Simulation summary

[HSE06@PBE] ordered GaP0.8As0.2 [Cm, #8]: calculated smallest valence-to-conduction band gap at the same k-point = 2.427 eV; vs measured: GaP0.8As0.2 (alloy, F-43m): smallest direct gap 2.44 eV (polycrystal, 1e+17 carriers per cm³, 300 K, electroreflectance)
[DFT (PBE)] D019 Ni3Sn(0001) slab, 6.4 Å film: calculated band gap = 0.0 eV; vs measured: bulk Ni3Sn (P63/mmc): band gap 0 eV (metallic, no gap)
[HSE06@PBE] cubic GaN(110) slab, 4.9 Å film: calculated smallest valence-to-conduction band gap at the same k-point = 2.811 eV; vs measured: bulk GaN (zincblende, F-43m): band gap 3.3 eV (0 K)
[DFT (PBEsol)] MnP-type PdGe [Pnma], (001) surface, 12.7 Å film: density of states within about 0.2 eV of the Fermi energy = 0.443 states/eV per atom
[PBE+D3(BJ)] ordered In0.5Ga0.5P(100) slab [Pmn21, #31], 6.0 Å film: electron affinity (EA) = 4.7 eV
[r2SCAN meta-GGA] Sn2SiGeO8 [P1]: Ge–neighbour distance averaged over the 4 closest atoms = 1.743 Å
[WC] NaLi2PS4 [I-4, #82], As on the S site, 1 in 16: total spin moment per cell = 1 μB, largest local magnetic moment (spin contribution) = 0.620 μB
[DFT (PBE)] Ni2AlSb [Pmn21, #31]: atomic volume = 15 Å3/atom
[DFT (PBE)] ilmenite-type MgSnO3 [R-3]: calculated smallest valence-to-conduction band gap at the same k-point = 2.928 eV
[DFT (PBEsol)] PdAu [R-3m, #166], Ag on the Au site, under +0.8% of biaxial strain in the (0001) plane ({111} on the underlying cubic axes), 1 in 16 (remark: doubtful): density of states within about 0.4 eV of the Fermi energy = 0.655 states/eV per atom
[r2SCAN meta-GGA] K2Be2AsP [P-6m2, #187], Te on the As site, 1 in 4 (remark: doubtful: the moment doesn't fit the electron count, so bands are partly filled on this k-mesh): total spin moment per cell = 0.555 μB, largest local magnetic moment (spin contribution) = 0.042 μB
[DFT (PBE)] VGeH [P-6m2, #187]: density of states within about 0.4 eV of the Fermi energy = 0.459 states/eV per atom
[DFT (PBEsol)] In2GaAs2Sb [P3m1, #156], neutral In monovacancy (next to 4 As), 24-atom cell: density of states within about 0.4 eV of the Fermi energy = 0.358 states/eV per atom
[DFT-LDA] Cd4S3O [Pm-3m]: bulk modulus K = 103 GPa
[DFT-LDA] PdPTe(010) slab [Cm, #8], 7.3 Å film: density of states within about 0.2 eV of the Fermi energy = 0.319 states/eV per atom
[DFT (PBEsol)] ordered Cd0.5Zn0.5O [P3m1, #156], N on the O site (next to 3 Cd and 1 Zn), under -2.4% of biaxial strain in the (0001) plane (on the ordered crystal's own axes), 25% N (remark: doubtful: the moment doesn't fit the electron count, so bands are partly filled on this k-mesh): total spin moment per cell = 0.506 μB, largest local magnetic moment (spin contribution) = 0.345 μB
[DFT (PBEsol)] Ni3Pb2S2 [R-3m], P substituting for S, 25% P: lattice parameter a = 5.489 Å, c = 13.68 Å, average distance from the impurity site to the 3 nearest atoms = 2.180 Å, change in average atomic volume = -1.340 %
[DFT (PBE)] Rb2PtS2 [Immm, #71]: lattice parameter a = 3.686 Å, unit cell dimension b = 7.372 Å, c = 10.02 Å; vs measured: a = 3.64, b = 7.33, c = 9.87 Å (diffraction, on the paper's own axes)
[PBE+D3(BJ)] Al3NP2(11-20) slab [P3m1, #156], 5.4 Å film: E_vac − E_VBM = 5.5 eV
[DFT (PBEsol)] LuAlO3 [R3c, #161] (remark: doubtful: the cell isn't fully relaxed): atomic volume = 10 Å3/atom
[SCAN] InAlAsSb [R3m], (11-20) surface, 8.8 Å film: calculated smallest valence-to-conduction band gap at the same k-point = 1.117 eV
[PET-MAD-S 1.6 (machine-learned potential)] Hf2Ti5IrSi8 [Pm, #6], neutral Ti monovacancy (site 1 of 5), 32-atom cell, from the pure elements: defect formation energy = 2.4 eV
[SevenNet-l3i5 (machine-learned potential)] IrPdGe [P4/nmm, #129]: enthalpy of formation = -0.3 eV atom⁻¹
[GFN1-xTB (tight binding)] ordered W0.75Mo0.25Se2 [Imm2, #44]: calculated largest energy gap near the Fermi level = 1.248 eV, calculated ε(lowest unoccupied) − ε(highest occupied) = 1.248 eV
[HSE06@PBE] corundum-type Ga2O3(0001) slab, 9.0 Å film: calculated smallest valence-to-conduction band gap at the same k-point = 4.713 eV; vs measured: bulk Ga2O3 (α (corundum), R-3c): smallest direct gap 5.3 eV
[MACE-MPA-0 (machine-learned potential)] CrTiZrN3 [Imm2, #44]: atomic volume = 10 Å3/atom
[DFT (PBEsol)] Pt2Ge3 [Pnma]: density of states within about 0.4 eV of the Fermi energy = 0.261 states/eV per atom
[DFT (PBEsol)] FeCu [P4/mmm, #123] (remark: doubtful: the cell and its end members may not have kept one structure): ΔE_mix vs. Fm-3m Cu and Fm-3m Fe = 131.9 meV per atom
[DFT (PBEsol)] WMo [Cmmm], (010) surface, 4.4 Å film: work function Φ = 4.6 eV
[DFT-LDA] GaHg(001) slab [P213, #198], 5.7 Å film: density of states within about 0.2 eV of the Fermi energy = 0.375 states/eV per atom
[DFT (PBEsol)] LaYO3(11-20) slab [P-3m1, #164], 5.7 Å film: average nearest-neighbour interatomic distance = 2.225 Å, height difference between the highest and lowest nuclei in the film = 4.070 Å, shortest interatomic distance = 2.082 Å
[HSE06@PBE] CaPbS2(11-20) slab [R-3m, #166], 8.1 Å film: electron affinity (EA) = 2.3 eV